Computed values

Within GGA-PBEsol, NiPdTi2Si4 [Pm] (P = 4.5 GPa) is found to have a longest Si bond length in the first coordination shell of 2.862 Å and a ΔV/V_0 of -2.768 %.
Within PET-MAD-S 1.6 (machine-learned potential), SnSi2O6 [C222] is found to have a volume per atom of 16.2 Å³/atom.
Within WC, CaRb2H4 [I4/mmm] (-3% (110) biaxial strain) is found to have a computed energy band gap of 3.14 eV.
Within GGA-PBEsol, ordered Ta0.375Nb0.625N [P3m1] (+1.5% [0001] uniaxial strain) is found to have an average DOS within approximately ±0.4 eV of the Fermi level of 0.096 states/eV per atom, an E_strain of 5.505 meV per atom and a σ_uniaxial (tensile > 0) of 11.22 GPa.
Within r²SCAN, MoSiC2 [P3m1] (remark: without LO-TO splitting) is found to have a highest optical phonon frequency at Γ of 777 1/cm.
Within rSCAN, Fe3AsO7 [R3m] (spins ferromagnetic) (remark: doubtful: it includes the strain energy of another functional's geometry) is found to have a heat of formation of -1.43 eV per atom.
PbSiF6 (lead fluorosilicate) [R-3] (+0.5% (10-10) biaxial strain) was studied in DFT-LDA, where its computed minimum direct band gap equals 5.695 eV.
GaAgSSe [P-6m2] was studied in HSE, where its computed energy band gap equals 0.00 eV. In the lab, GaAgSSe (alloy, I-42d) shows a band gap of 2.33 eV (nanostructure, UV-vis absorption edge extrapolation).
Tl3CdNa4 [P-4m2] was studied in GGA-PBEsol (remark: without LO-TO splitting), where its highest optical phonon frequency at Γ equals 186 1/cm.
AlBP2 [C2/m] was studied in r²SCAN (remark: doubtful: it includes the strain energy of another functional's geometry), where its heat of formation equals -0.27 eV per atom.
Within SevenNet-0 (machine-learned potential), MnY2BaO5 [Immm] is found to have a volume per atom of 14.7 Å³/atom.
VTiN2 [Pmm2] was studied in SevenNet-l3i5 (machine-learned potential) (remark: without LO-TO splitting), where its highest optical phonon frequency at Γ equals 653 1/cm.
Within PBE+D3(BJ), 3R-niobium disulfide (remark: doubtful) is found to have a c-axis resistivity scaling figure of merit (ρ_0λ) of 74.34 10⁻¹⁶ Ω m².
Ga3As2Sb [P3m1] was studied in GGA-PBEsol, where its min. optical phonon freq. at Γ (imag. as negative) equals 43.69 1/cm.
Within GFN1-xTB (tight binding), AlB5N6 [Cm] (+2.4% (001) biaxial strain, out-of-plane dimension fixed) (remark: doubtful) is found to have a hole conductivity effective mass (directional harmonic mean) of 2.151 m_e.
LaTaO4 (lanthanum tantalate) [Cmc21] (under +2.4% shear between [100] and [010]) was studied in GGA-PBE, where its E_strain equals 1.282 meV per atom and its shear stress component equals 1.221 GPa.